Calculations on WGeSi(110) in I4mm (4.6-Å-thick slab) with rev-vdW-DF2 yield a work function of 4.69 eV.

With PBE+D3(BJ), we obtain for a sheet of H3OF in Pnma (2 layers) an electron affinity of 1.89 eV.

Calculations on Cd substituting for Mg in MgHfB4 in Pmmm (1 in 4) with PBEsol yield a substitution energy of 2.32 eV.

Calculations on B substituting for C (site 2 of 2) in Si3CGe2 in Cm (8.33% B) with PBEsol yield a lattice constant a of 12.16 Å, a lattice constant b of 3.592 Å, a lattice constant c of 10.37 Å, a mean distance from the doped site to its 4 nearest neighbours of 2.068 Å and a change in volume per atom of 0.352 %.

Calculations on TiSiO₄(100) in Cmmm (12.6-Å-thick slab) with TPSS (remark: doubtful: it includes the strain energy of another functional's geometry) yield a surface energy of 0.74 J/m².

Calculations on cubic TaYBa₂O₆(110) (6.0-Å-thick slab) with MACE-MPA-0+D3(BJ) (machine-learned potential) yield a surface energy of 1.52 J/m².

With PBE, we obtain for the point defect Sb_{Se} (site 2 of 2) in SnSSe in C2 (1 in every 8 substituted) a substitution energy of 1.57 eV.

With SCAN, we obtain for AlGa₂In₂As₅(010) in Cm (4.1-Å-thick slab) a calculated band gap of 1.79 eV.

Calculations on wurtzite CdS in P6₃mc with PBE yield a lattice constant a of 4.203 Å, a lattice constant c of 6.841 Å, a density of 4.584 g/cm³, a mean distance to the nearest neighbour of 2.570 Å and a shortest distance between two atoms of 2.570 Å. In experiments on it, a = 5.83 Å and the density is 4.82 g/cm³ (hexagonal, 298 K).

Calculations on the neutral point defect Nb_{Ta} in NbTa₂C₃ in P-3m1 (24-atom cell, chemical potentials of the pure elements) with PBEsol yield a formation energy of 0.05 eV.

With LDA, we obtain for VNbTiWO₈ in Pm (remark: doubtful: it includes the strain energy of another functional's geometry) a formation energy of -2.82 eV per atom.

Calculations on PtS2 in P-3m1 with LDA yield a volume of 16.5 Å³ per atom. Experimentally, it has a volume of 18.26 Å³/atom (diffraction).

Calculations on a neutral S vacancy in CuZnS2 in P-4m2 (32-atom cell, from the pure elements) with PET-OMAD-S (machine-learned potential) yield a formation energy of 1.05 eV.

With PBE, we obtain for N substituting for O (site 4 of 4) in SnSi3O8 in P2/m (6.25% N) a lattice constant a of 4.355 Å, a lattice constant b of 2.842 Å, a lattice constant c of 8.901 Å, a mean distance from the doped site to its 3 nearest neighbours of 1.960 Å and a change in volume per atom of 0.910 %.

Calculations on GaIn₂AsP₂(010) in Cc (18.5-Å-thick slab) with HSEsol yield an electron affinity of 3.94 eV.

With r2SCAN, we obtain for MgGeO₃ ilmenite(0001) (9.2-Å-thick slab) (remark: doubtful: it includes the strain energy of another functional's geometry) a surface energy of 1.15 J/m².

With rev-vdW-DF2, we obtain for an atomically thin sheet of ZrHfN₂Cl₂ in C2/m (thickness 1 layer) a mean electron effective mass of 0.61 electron masses.

Calculations on the point defect Ga_{Si} in quartz (SiO₂) in P3₁21 (1 in every 9 substituted) with LDA yield a net spin moment of the cell of 1 μB and a largest spin moment on one atom of 0.103 μB.

With PBEsol, we obtain for MoW₂NbSi₈(010) in Cmmm (7.9-Å-thick slab) a calculated band gap of 0.00 eV.

With PBEsol, we obtain for the point defect Pt_{Ni} in In₂Ni in I4/mcm (1 in every 8 substituted) a lattice constant a of 6.422 Å, a lattice constant c of 5.327 Å, a mean distance from the doped site to its 10 nearest neighbours of 2.770 Å and a change in volume per atom of 1.313 %.

With PBEsol+D3(BJ), we obtain for a sheet of GaSbTe3 in R3m (1 layer) (remark: doubtful) a density of states within about 0.2 eV of the Fermi level of 0.260 states/eV per atom.

Calculations on MoSTe in Cm with PBE+D3(BJ) yield a lattice constant a of 13.52 Å, a lattice constant b of 3.321 Å, a lattice constant c of 5.719 Å, a density of 6.746 g/cm³, a mean distance to the nearest neighbour of 2.499 Å and a β of the conventional cell of 101.4 °.

Calculations on PI3 in R-3 with HSE06@PBE yield a calculated widest gap near the Fermi level of 2.811 eV and a calculated gap between filled and empty levels of 2.811 eV.

With PBE, we obtain for the (001) surface of PtPd2 in I4/mmm (17.8 Å film) a surface energy of 1.55 J/m².

Calculations on the neutral point defect Te_{Se} (site 7 of 7) in ordered WSe₁.₇₅Te₀.₂₅ in Pm (cell size N_atoms = 24) with HSE06@PBE yield a calculated widest gap near the Fermi level of 1.122 eV and a calculated gap between filled and empty levels of 1.122 eV.

With rev-vdW-DF2, we obtain for hcp Ag in P6₃/mmc a density of states within about 0.2 eV of the Fermi level of 0.294 states/eV per atom.

With HSE06@PBE, we obtain for Cs₄Sb₃As₂P in Cm a calculated band gap of 0.86 eV.

Calculations on a (11-20) film of HfSe (about 9 Å thick, with O for the outermost Se) with PBEsol yield a work function of 4.31 eV.

Calculations on the point defect In_{Al} in AlGaNAs in R3m (1 in every 7 substituted) with r2SCAN yield a density of states within about 0.4 eV of the Fermi level of 0.156 states/eV per atom.

Calculations on Cu₂SrS₂(100) in I4/mmm (11.2-Å-thick slab) with r2SCAN+D3(BJ)-ATM yield an electron affinity of 3.28 eV.

Calculations on CoFeB₂ in Pmn2₁ with PBE yield a net magnetic moment of 0.27 μB per atom.

With PBE, we obtain for Al₄ScYN₆ in Pm (remark: doubtful: it includes the strain energy of another functional's geometry) an energy of mixing from YSc5N6 and YAl5N6 in the P2/m structure of 81.39 meV/atom.